Simulation summary

Task: estimate the PET-OMat-S (machine-learned potential) result for MgCoO₂ (P3m1, no. 156) (on the lattice of MgMnO2).
Answer: elastic constant C44 37.03 GPa

Task: estimate the SevenNet-0 (machine-learned potential) result for In₄GaAs₂P₃ (I4̄m2, no. 119).
Answer: elastic constant C44 28.70 GPa

Q: What does PET-MAD-S 1.6 (machine-learned potential) give for HfTi5N6 (P-6m2)?
A: The elastic constant C44 is 147.7 GPa.

Q: What does PBE give for LuIn2GaO6 (R3)?
A: The elastic constant C44 is 57.78 GPa.

Task: estimate the PET-OMat-S (machine-learned potential) result for MoSiC2 (P63mc).
Answer: elastic constant C44 58.26 GPa

Q: What does PET-OMat-S (machine-learned potential) give for AgLi₅AlSn (R3m, no. 160)?
A: The elastic constant C44 is 19.68 GPa.

Task: estimate the MACE-MPA-0 (machine-learned potential) result for CuAu-ordered InGaP₂.
Answer: elastic constant C44 45.60 GPa, Poisson's ratio (Hill average) 0.291, Vickers hardness (empirical estimate) 5.468 GPa, longitudinal speed of sound in a polycrystal 5.341 km/s, transverse speed of sound in a polycrystal 2.901 km/s and elastic Debye temperature 335.1 K

Q: What does WC give for Sn (Pm-3m)?
A: The elastic constant C44 is 3.13 GPa.

Q: What does PET-OMat-S (machine-learned potential) give for MgCd₃S₃Se (R3m, no. 160)?
A: The elastic constant C44 is 15.48 GPa.

Task: estimate the MACE-MPA-0 (machine-learned potential) result for TiSiO₄ (P4̄2₁m, no. 113).
Answer: elastic constant C44 158.9 GPa

Task: estimate the PBEsol result for In₂GaAs₃ (P3m1, no. 156).
Answer: elastic constant C44 26.58 GPa, Poisson's ratio (Hill average) 0.282, Vickers hardness (empirical estimate) 4.508 GPa, longitudinal speed of sound in a polycrystal 4.234 km/s, transverse speed of sound in a polycrystal 2.331 km/s and elastic Debye temperature 259.8 K

Task: estimate the PET-MAD-S 1.6 (machine-learned potential) result for Pb₂MgS₂Se (P3m1, no. 156).
Answer: elastic constant C44 39.36 GPa

Task: estimate the RPBE result for face-centered cubic Ru.
Answer: elastic constant C44 238.6 GPa, Poisson's ratio (Hill average) 0.239, longitudinal speed of sound in a polycrystal 6.662 km/s, transverse speed of sound in a polycrystal 3.902 km/s and elastic Debye temperature 534.5 K
In experiments on Ru (P63/mmc), the longitudinal speed of sound is 6728 m/s (polycrystal, 293 K) and the transverse speed of sound is 3.93 km/s (single crystal, 295 K). In experiments on Ru (hcp, P63/mmc), the Poisson's ratio is 0.25. In experiments on Ru (hexagonal, P63/mmc), the Debye temperature is 600 K (approximate).

Q: What does PBEsol give for rock-salt LaSe?
A: The elastic constant C44 is 16.47 GPa, the Poisson's ratio (Hill average) is 0.305, the longitudinal speed of sound in a polycrystal is 4.337 km/s, the transverse speed of sound in a polycrystal is 2.299 km/s and the elastic Debye temperature is 254.1 K.
As measured, it has a Debye temperature of 231 K (calorimetric, low-temperature specific heat).

Q: What does PET-MAD-S 1.6+D3(BJ) (machine-learned potential) give for Ga2AlN3 (P3m1)?
A: The elastic constant C44 is 101.9 GPa, the Poisson's ratio (Hill average) is 0.251, the Vickers hardness (empirical estimate) is 17.84 GPa, the longitudinal speed of sound in a polycrystal is 8.214 km/s, the transverse speed of sound in a polycrystal is 4.737 km/s and the elastic Debye temperature is 705.0 K.

Q: What does CHGNet 0.3.0 (machine-learned potential) give for MgCo₂O₃ (P3m1, no. 156) (remark: not the ground state)?
A: The elastic constant C44 is 18.99 GPa, the Poisson's ratio (Hill average) is 0.396, the longitudinal speed of sound in a polycrystal is 5.413 km/s, the transverse speed of sound in a polycrystal is 2.248 km/s and the elastic Debye temperature is 328.3 K.

Q: What does SevenNet-l3i5 (machine-learned potential) give for Mn₂Ir₄HgGe (R3̄m, no. 166)?
A: The elastic constant C44 is 34.17 GPa, the Poisson's ratio (Hill average) is 0.397, the longitudinal speed of sound in a polycrystal is 3.413 km/s, the transverse speed of sound in a polycrystal is 1.409 km/s and the elastic Debye temperature is 193.4 K.

Task: estimate the PET-OMAD-S (machine-learned potential) result for B7N6P (I-4m2).
Answer: elastic constant C44 383.7 GPa

Task: estimate the MACE-MPA-0 (machine-learned potential) result for LaPt2Zn (P63/mmc).
Answer: elastic constant C44 27.86 GPa, Poisson's ratio (Hill average) 0.356, longitudinal speed of sound in a polycrystal 3.736 km/s, transverse speed of sound in a polycrystal 1.768 km/s and elastic Debye temperature 220.7 K

Q: What does PET-MAD-S 1.6 (machine-learned potential) give for In₄GaAlP₆ (P3m1, no. 156)?
A: The elastic constant C44 is 29.21 GPa, the Poisson's ratio (Hill average) is 0.283, the Vickers hardness (empirical estimate) is 5.293 GPa, the longitudinal speed of sound in a polycrystal is 5.197 km/s, the transverse speed of sound in a polycrystal is 2.857 km/s and the elastic Debye temperature is 329.1 K.

Task: estimate the PBEsol result for fcc Pt.
Answer: elastic constant C44 77.01 GPa, Poisson's ratio (Hill average) 0.394, longitudinal speed of sound in a polycrystal 4.153 km/s, transverse speed of sound in a polycrystal 1.735 km/s and elastic Debye temperature 236.7 K
As measured, it has a C44 of 76.5 GPa (fcc), a Poisson's ratio of 0.39 (298 K), a longitudinal speed of sound of 4080 m/s (fcc, 293 K), a transverse speed of sound of 1730 m/s (293 K) and a Debye temperature of 225 K (fcc, 298 K).

Q: What does SevenNet-l3i5 (machine-learned potential) give for PdCoOS (R3m)?
A: The elastic constant C44 is 15.12 GPa, the Poisson's ratio (Hill average) is 0.392, the longitudinal speed of sound in a polycrystal is 5.269 km/s, the transverse speed of sound in a polycrystal is 2.223 km/s and the elastic Debye temperature is 316.3 K.

Task: estimate the Stillinger-Weber (force field) result for Hg₄S₂SeTe (P3m1, no. 156).
Answer: elastic constant C44 17.53 GPa, Poisson's ratio (Hill average) 0.352, longitudinal speed of sound in a polycrystal 3.126 km/s, transverse speed of sound in a polycrystal 1.495 km/s and elastic Debye temperature 165.4 K

Q: What does LDA give for NbP (I4₁md, no. 109)?
A: The elastic constant C44 is 103.3 GPa, the Poisson's ratio (Hill average) is 0.270, the longitudinal speed of sound in a polycrystal is 7.343 km/s, the transverse speed of sound in a polycrystal is 4.124 km/s and the elastic Debye temperature is 550.2 K.
In the lab, it shows a C44 of 109 GPa (tetragonal non-centrosymmetric, single crystal, 77 K, ultrasound pulse-echo).